DFT results

Crystal  Symmetry  System  Theory  Result  experimental value
SnHfS3  #62  -  HSE06+D3  calculated Eg 1.41 eV  -
Pa2SrO6  #164  -  HSE06  calculated minimum direct band gap 4.91 eV  -
Na6SrBr8  Fm-3m  -  an optimally tuned hybrid (PBE-based)  tuned short-range exact-exchange mixing parameter 52.3 %; Wannier spread Ω of the orbital used for tuning 1.79 Å²  -
RhSb2  #14  -  r2SCAN  mass density 8.64 g/cm3; energy above the convex hull of competing phases -35 meV atom⁻¹; E_coh per atom 3.99 eV per atom  density = 8.89 g/cm³ (arsenopyrite, 298 K)
Er2Ru3Si5  Ibam  -  PBEsol  electrical resistivity at 300 K 190.9 μΩ cm  -
AlZnSbTe  #160  temperature: 300  PBEsol  κL in the highest-conductivity direction (BTE, PBEsol, 300 K) 14.20 W/(m K); PBEsol-BTE mean phonon thermal conductivity at 300 K neglecting phonon-isotope scattering 14.33 W/(m K); 4ph share of the total scattering rate of heat-carrying phonons in a PBEsol phonon BTE calculation at 300 K 17.1 %; MFP above which phonons contribute half of κL at 300 K from the Boltzmann transport equation with PBEsol 118.3 nm; phonon thermal conductivity in the a direction at 300 K from the BTE with PBEsol force constants 14.20 W/(m K); PBEsol phonon thermal conductivity in the b direction at 300 K from Boltzmann transport theory 14.20 W/(m K)  -
SnPb4TeS4  #160  -  r2SCAN+rVV10  bulk modulus B 55 GPa  -
CdSiAsP  #24  -  AMSET without the carriers' screening of phonons (r2SCAN's bands fitted to HSE06's, with spin-orbit coupling)  ratio of POP to total scattering rate for electrons in the pristine crystal at T = 600 K 96 %; AMSET peak σS² along the most favourable axis divided by σS² along the least favourable axis at equal n-type doping and 600 K 1.4; peak n-type thermoelectric power factor S²σ at 600 K along the most favorable axis, from AMSET 31.6 μW/(cm K²); n-type electrical conductivity from AMSET at a carrier density of 10¹⁹ cm⁻³ and T = 600 K 145 S/cm; electron mobility at n = 10¹⁹ cm⁻³ and 600 K (AMSET) 91 cm²/(V s)  -
AlIn3P4  #121  -  HSE06  calculated Eg 2.00 eV  AlIn3P4 (alloy, P63mc): band gap = 2.05 eV (nanostructure, 300 K, cathodoluminescence)
V3Mg3CuKO12  #15  -  r2SCAN+U  net magnetization 0.00 μB per atom  -
Sr3Nb6O11  P-3m1  -  DD-RSH-CAM with spin-orbit coupling  calculated Eg 1.68 eV  -
Mo3B  Cmcm  -  r2SCAN  net transport spin polarization along the majority-spin direction 0.00 %; minimum plasma energy ħω_p over all directions 3.85 eV; maximum directional plasma frequency ωp,max 4.87 eV; ρ0λ 11.1 10⁻¹⁶ Ω m²; best-axis ρλ product 9.2 10⁻¹⁶ Ω m²; ρλ along the worst axis 14.3 10⁻¹⁶ Ω m²  -
Nb2Sn  I4/mmm  -  r2SCAN  shear modulus 85 GPa; Young modulus 216 GPa  -
Zn2TeSe  #115  -  r2SCAN+rVV10  mass density 5.56 g/cm3; energy above the convex hull of competing phases 25 meV atom⁻¹; E_coh per atom 2.80 eV per atom  -
Sr3Ta6Si4O26  P-62m  -  HSE06 with spin-orbit coupling  calculated Eg 4.72 eV  -
Sn3Se3S  #11  -  HSE06  calculated minimum direct band gap 1.45 eV  -
Pt5Te4  P21/c  -  r2SCAN  ΔHf -0.34 eV per atom  -
ScRuB2  Pnma  -  r2SCAN  bulk modulus B 217 GPa  -
Co3Ni4  I4/mmm  -  r2SCAN  maximum local magnetic moment 1.99 μB; saturation magnetisation μ_0M_s 1.30 T; absolute spin polarisation at the Fermi level 68 %; energy of the lowest non-ferromagnetic order relative to the ferromagnetic state 43 meV per magnetic atom  -
ZrW4O12  P21/c  element: O  the Bethe-Salpeter equation for an X-ray absorption spectrum (on r2SCAN's bands)  Bethe–Salpeter O 1s photoabsorption cross section at the lowest-energy peak 1.44 Mb  -
CdCa3O4  #65  -  r2SCAN+rVV10  net magnetization 0.00 μB per atom  -
Bi2MnScO6  P21/c  -  HSE06  calculated minimum direct band gap 2.68 eV  -
Fe3ZnC  R-3m  (0001) surface  r2SCAN  surface energy per unit area 2.35 J m⁻²  -
K2Mn3H4P4O12  #166  -  r2SCAN+U  ΔHf -2.03 eV per atom  -
NiCu2SiO5  #12  -  r2SCAN+U  lowest optical phonon frequency at Γ 114 1/cm  -
Ca2Ge3O8  #12  -  r2SCAN, quasi-harmonic to first order  average linear CTE at 300 K (r2SCAN) 7.94 ×10⁻⁶ K⁻¹; mean linear CTE (300–1000 K, r2SCAN) 9.5 ×10⁻⁶ K⁻¹; r2SCAN Grüneisen parameter γ at 300 K 1.31; isochoric temperature derivative of pressure at 300 K from r2SCAN 3.39 MPa/K  -
Pm4HgS2  R-3m  -  r2SCAN+rVV10  ΔHf -1.45 eV per atom  -
Ta2C  #162  (2-1-12) facet  r2SCAN  surface energy per unit area 3.43 J m⁻²  -
Ta4GaTe6Se2  #44  -  HSE06  calculated Eg 0.59 eV  -
Au3La3Sb4  #220  -  strained cells' levels (r2SCAN, without spin-orbit coupling)  electron deformation potential 1.2 eV  -
MgBaTe2  #62  -  HSE06 with spin-orbit coupling  calculated Eg 1.81 eV  -
naldrettite (Pd2Sb)  -  (130) facet  r2SCAN  surface energy per unit area 0.93 J m⁻²  -